| Crystal | Symmetry | Case | expt. | Functional | Remark | Result |
|---|---|---|---|---|---|---|
| UIrSi3 | I4mm | (100) surface, 6.2 Å film | bulk UIrSi3 (I4mm): band gap = 0 eV (a metal, no gap) | LDA | - | computed band-gap energy 0.00 eV |
| Bi6O8S | R-3 | - | - | PBEsol | - | G_H 24.46 GPa; Young's modulus (Voigt–Reuss–Hill average) 58.69 GPa; elastic tensor component C11 79.34 GPa; elastic tensor component C12 12.28 GPa |
| GeHfO4 | I4_1/a | titanium dopant on a hafnium site (TiHf), 1 in every 4 substituted | - | SevenNet-l3i5 (machine-learned potential) | - | ΔE_sub 2.54 eV |
| FeK2RuS6 | R3m | - | - | r2SCAN | - | G_H 16.74 GPa; Young's modulus (Voigt–Reuss–Hill average) 43.49 GPa; alloy formation enthalpy from the R-3m parent compounds KRuS3 and KFeS3 0.812 meV/atom; VRH Poisson's ratio 0.299; longitudinal wave speed c_L in a polycrystal 4.267 km s⁻¹; aggregate shear-wave velocity V_S 2.284 km s⁻¹ |
| Ga4IrNiSr2 | Pm | - | - | PET-OMat-S (machine-learned potential) | - | volume per atom 21.1 Å^3/atom |
| Sc3ZrO6 | P21/m | neutral O vacancy (site 4 of 6), 40-atom cell | - | PBEsol | - | near-Fermi-level density of states (DOS, window half-width ≈ 0.4 eV) 0.128 states/eV per atom |
| SSb6Se3Te5 | Cm | nanosheet, thickness 1 layer | - | HISS | - | computed band-gap energy 1.22 eV |
| Pb2Pd | - | slab cut parallel to the (100) plane, approximately 14 Å thick, with Sn on the outermost Pb sites | - | LDA | - | work function Φ 4.47 eV |
| (010)-oriented Ag2Se4Tl2U surface | C2/m | slab thickness = 4.2 Å | - | HSE06 | - | computed band-gap energy 2.26 eV |
| Co2NiTa | - | slab cut parallel to the (100) plane, approximately 9 Å thick, with Ir on the outermost Co sites | - | HSE06 | - | near-Fermi-level density of states (DOS, window half-width ≈ 0.2 eV) 0.367 states/eV per atom; spin polarization near E_F -10.44 %; largest local magnetic moment (spin contribution) 1.957 Bohr magnetons |
| KNaS | Pnma | bromine dopant on a sulfur site (BrS), 1 in every 8 substituted | - | r²SCAN+rVV10 | - | ΔE_sub 1.36 eV |
| (11-20)-oriented α-N2SZr2 surface | - | slab thickness = 7.2 Å | - | PBEsol | - | surface energy γ 1.71 J/m² |
| CoRu3V4 | Im-3m | - | - | PBEsol | - | volume per atom 12.8 Å^3/atom |
| (11-20)-oriented C2PSnTa4 surface | P-6m2 | slab thickness = 6.5 Å | - | HSE06 | - | near-Fermi-level density of states (DOS, window half-width ≈ 0.2 eV) 0.324 states/eV per atom |
| Br6CuRu | C2/m | nanosheet, 2 layers thick | - | HSE06+D3(BJ) | doubtful: this k-mesh is coarse for a metal | E_vac − E_CBM 5.79 eV |
| Ag2Br3Cs | Cmcm | - | - | SevenNet-l3i5 (machine-learned potential) | - | formation energy -0.94 eV atom⁻¹ |
| Cd2MgTe8Zn5 | Cm | - | - | r2SCAN | - | volume per atom 30.8 Å^3/atom |
| Ta | P6_3/mmc | substitutional titanium dopant (TiTa) (16-fold site), 1 in every 36 substituted | - | BEEF-vdW | - | near-Fermi-level density of states (DOS, window half-width ≈ 0.4 eV) 0.859 states/eV per atom |
| ClSbSe | R-3m | nanosheet, 3 layers thick | - | SevenNet-0+D3(BJ) (machine-learned potential) | - | cleavage energy 0.29 J/m² |
| (100)-oriented Al2InZn2 surface | I4/mmm | slab thickness = 5.9 Å | - | r2SCAN | - | near-Fermi-level density of states (DOS, window half-width ≈ 0.2 eV) 0.444 states/eV per atom |
| CoO2Rb5Te | P4/mmm | neutral vacancy on the rubidium sublattice (VRb) (10-fold site), 36-atom cell, chemical potentials of the pure elements | - | HSE06 | doubtful: it includes the strain energy of another functional's geometry | E_form 1.36 eV |
| Ge2SSe | - | neutral Se vacancy in a sheet, 32-atom cell | - | PBEsol | - | geometric thickness (center to center of the outermost atoms) 2.675 angstrom; mean radial shift ⟨Δr⟩ of the defect's first neighbours (negative if inward) -0.395 angstrom; maximum change in position of a host atom 0.596 angstrom |
| Ag3PS4 | Pmn2_1 | germanium dopant on a silver site (GeAg) (site 1 of 2), 1 in every 12 substituted | - | r2SCAN | - | cell parameter a 7.930 angstrom; b-axis length 6.709 angstrom; c-axis lattice parameter 6.496 angstrom; doped-site bond distance d_avg, averaged over the 4 nearest neighbours 2.556 angstrom; relative change in mean atomic volume 0.526 % |
| CoGaHfNi | F-43m | mercury dopant on a gallium site (HgGa), 1 in every 8 substituted | - | r2SCAN | - | ΔE_sub 1.43 eV |
| (110)-oriented Mo3Ti surface | Fm-3m | slab thickness = 6.6 Å | - | PBEsol | - | surface energy γ 2.94 J/m² |
| Al4As5In2Sb | P3m1 | tin dopant on an aluminum site (SnAl) (site 2 of 4), 1 in every 16 substituted | - | r2SCAN | - | ΔE_sub 1.67 eV |
| ZrNi2Ge3 | I4/mmm | - | - | PBEsol | - | bulk modulus B_0 147 GPa |
| BrClRbTl | P4/mmm | neutral chlorine antisite on the bromine site (ClBr), 32-atom cell, chemical potentials of the pure elements | - | PBEsol | - | E_form -0.28 eV |
| (100)-oriented In2SnSrZn surface | I4mm | slab thickness = 7.1 Å | - | PBEsol | - | computed band-gap energy 0.00 eV |
| (110)-oriented Al2CrMn surface | P4mm | slab thickness = 8.2 Å | - | HSE06 | - | work function Φ 4.77 eV |
| (010)-oriented O3SiZn surface | Pnc2 | slab thickness = 7.2 Å | - | optB88-vdW | doubtful: it includes the strain energy of another functional's geometry | surface energy γ 1.21 J/m² |
| Ba2CN2I2 | C2/m | neutral Ba vacancy, 28-atom cell | - | PBEsol | doubtful: the moment doesn't fit the electron count, so bands are partly filled on this k-mesh | total magnetization of the cell 1.603 Bohr magnetons; largest local magnetic moment (spin contribution) 0.425 Bohr magnetons |